How well do first-principles methods describe K2Na2Gd4Nb2O13 (C2/c)?

Volume: calculated: r2SCAN 14.69 Å³/atom | expt.: 14.74 Å³/atom (294 K, diffraction)